We ran MACE-MPA-0 (machine-learned potential) on Cu2 Mn1 S4 Ti1 [#121] (remark: not the ground state) and found that its bulk modulus is 69 GPa.

We ran DFT (PBEsol) on cubic perovskite CsSnF₃ (remark: without LO-TO splitting) and found that its highest zone-center phonon frequency is 114 cm⁻¹.

We ran PBE+D3(BJ) on fcc K and found that its volume is 69.0 Å³ per atom. In experiments on K (Im-3m), the volume is 71.77 Å³/atom (66 K, diffraction).

When Mo2 S1 Se3 [#44] (+1% biaxial strain parallel to (010)) is calculated with r2SCAN+D3(BJ), the longest distance from S to its first shell of neighbours is 2.424 Å.

When Hf1 N2 Ti1 [#12] (+2.4% biaxial strain parallel to (001)) is calculated with r2SCAN meta-GGA, the lattice constant a is 10.53 Å, the lattice constant b is 3.180 Å, the lattice constant c is 5.333 Å, the density is 9.605 g/cm³, the mean distance to the nearest neighbour is 2.151 Å and the shortest distance from Ti to its first shell of neighbours is 2.125 Å.

When H2 Sn1 V2 Zr1 [#25] is calculated with DFT (PBE), the formation energy is -0.07 eV per atom.

We ran r2SCAN meta-GGA on C2 Hf3 N4 Nb3 [#12] (C2/m-type order, 33% pairs of dissimilar atoms) and found that its density of states within about 0.4 eV of the Fermi level is 0.336 states/eV per atom and its energy relative to the C2/m order with 50% unlike pairs is 4.100 meV/atom.

When Ba1 O2 Sn1 [#36] is calculated with rVV10, the theoretical smallest direct gap is 1.357 eV.